DFT results

| crystal | space group | case | functional | result | experiment |
|---|---|---|---|---|---|
| AuIn2SnBi | P3m1, No. 156 | - | r2SCAN meta-GGA | lattice parameter a 4.541 Å; length of lattice vector c 7.662 Å; density ρ 9.156 g/cm^3; average distance from each atom to its closest neighbor 2.873 Å | - |
| VFeB2 | Amm2, No. 38 | at a pressure of 10 GPa | r2SCAN meta-GGA | lattice parameter a 2.903 Å; b-axis length 2.958 Å; length of lattice vector c 7.707 Å; density ρ 6.444 g/cm^3; average distance from each atom to its closest neighbor 1.965 Å; mean Fe-site bond distance (CN = 7) 2.177 Å | - |
| La3InC | Pm-3m, No. 221 | - | r2SCAN meta-GGA | lattice parameter a 5.255 Å; density ρ 6.221 g/cm^3; average distance from each atom to its closest neighbor 2.845 Å; average bond length from In to its 12 closest atoms 3.716 Å | a = 5.197 Å |
| eta-AuSn4 | Ccce, No. 68 | uniaxially strained by -0.8% along [001] | r2SCAN meta-GGA | lattice parameter a 6.504 Å; b-axis length 12.07 Å; length of lattice vector c 6.480 Å; density ρ 8.775 g/cm^3; average distance from each atom to its closest neighbor 2.890 Å; minimum first-shell distance around Au 2.890 Å | AuSn4 (Ccce): a = 6.547, b = 11.757, c = 6.496 Å (X-ray diffraction, on the paper's own axes); unstrained AuSn4 (η, PtSn4 type, Aea2): density 9.2 g/cm³ |
| Cd2SeTe | Pmc21 | - | DFT (PBEsol) | lattice parameter a 4.449 Å; b-axis length 7.680 Å; length of lattice vector c 7.268 Å; density ρ 5.769 g/cm^3; average distance from each atom to its closest neighbor 2.682 Å | - |
| kesterite Cu2ZnSnS4 | - | (001) plane strained biaxially by -2.4% | r2SCAN meta-GGA | lattice parameter a 5.284 Å; length of lattice vector c 11.14 Å; density ρ 4.691 g/cm^3; average distance from each atom to its closest neighbor 2.308 Å; minimum first-shell distance around S 2.284 Å; longest S–neighbour distance in the first coordination sphere 2.429 Å | unstrained Cu2ZnSnS4 (kesterite, I-4): a = 5.435, c = 10.844 Å (neutron powder diffraction); unstrained Cu2ZnSnS4 (tetragonal, I-4): density 4.61 g/cm³ |
| Mg2Cd3S5 | Imm2 | -1% biaxial strain in the (100) plane | r2SCAN meta-GGA | lattice parameter a 4.136 Å; b-axis length 20.27 Å; length of lattice vector c 5.727 Å; density ρ 3.777 g/cm^3; average distance from each atom to its closest neighbor 2.475 Å; minimum first-shell distance around Cd 2.527 Å | - |
| RbScO2 | P63/mmc | - | HSE06 hybrid DFT | lattice parameter a 3.250 Å; length of lattice vector c 12.78 Å; density ρ 4.614 g/cm^3; average distance from each atom to its closest neighbor 2.328 Å; minimum first-shell distance around Sc 2.159 Å; longest Sc–neighbour distance in the first coordination sphere 2.159 Å | a = 3.25, c = 12.79 Å (β, X-ray diffraction) |
| AcSeCl | F-43m, No. 216 | - | r2SCAN meta-GGA | lattice parameter a 7.235 Å; density ρ 5.989 g/cm^3; average distance from each atom to its closest neighbor 3.133 Å; average bond length from Se to its 4 closest atoms 3.133 Å | - |
| SbSBr | C2/m | at 4 GPa | HSE06+D3 | lattice parameter a 11.41 Å; b-axis length 3.840 Å; length of lattice vector c 8.074 Å; density ρ 5.428 g/cm^3; average distance from each atom to its closest neighbor 2.620 Å; minimum first-shell distance around S 2.468 Å | SbSBr (Pnma) at ambient pressure: density 4.94 g/cm³ (298 K, X-ray) |
| BeZnS2 | P-4m2, No. 115 | - | r2SCAN meta-GGA | lattice parameter a 3.610 Å; length of lattice vector c 5.186 Å; density ρ 3.404 g/cm^3; average distance from each atom to its closest neighbor 2.184 Å; minimum first-shell distance around Zn 2.307 Å; longest Zn–neighbour distance in the first coordination sphere 2.307 Å | - |
| MoCr7 | I4/mmm, No. 139 | (001) plane strained biaxially by -2% | r2SCAN meta-GGA | lattice parameter a 3.987 Å; length of lattice vector c 11.67 Å; density ρ 8.236 g/cm^3; average distance from each atom to its closest neighbor 2.454 Å; minimum first-shell distance around Mo 2.496 Å; longest Mo–neighbour distance in the first coordination sphere 2.496 Å | - |
| CuNbO3 | C2/m, No. 12 | (001) plane strained biaxially by +2% | HSE06 hybrid DFT | lattice parameter a 9.754 Å; b-axis length 8.720 Å; length of lattice vector c 6.826 Å; density ρ 4.682 g/cm^3; average distance from each atom to its closest neighbor 1.840 Å; minimum first-shell distance around Nb 1.770 Å | CuNbO3 (C2/m): a = 9.499, b = 8.439, c = 6.768 Å (powder X-ray diffraction, on the paper's own axes) |
| Zr2CoGe | P21/m | - | r2SCAN meta-GGA | lattice parameter a 5.421 Å; b-axis length 3.752 Å; length of lattice vector c 7.492 Å; density ρ 7.335 g/cm^3; average distance from each atom to its closest neighbor 2.554 Å; β (conventional cell) 111.1 deg | - |
| ZnGa2SiAs4 | I-42m, No. 121 | - | HSE06 hybrid DFT | lattice parameter a 5.658 Å; length of lattice vector c 11.15 Å; density ρ 4.956 g/cm^3; average distance from each atom to its closest neighbor 2.403 Å; minimum first-shell distance around Si 2.367 Å; longest Si–neighbour distance in the first coordination sphere 2.367 Å | - |
| MoP | P-6m2, No. 187 | - | r2SCAN meta-GGA | lattice parameter a 3.235 Å; length of lattice vector c 3.181 Å; density ρ 7.309 g/cm^3; average distance from each atom to its closest neighbor 2.453 Å; average bond length from Mo to its 6 closest atoms 2.453 Å | a = 3.23, c = 3.2 Å (WC type), density 7.34 g/cm³ (hexagonal, 298 K) |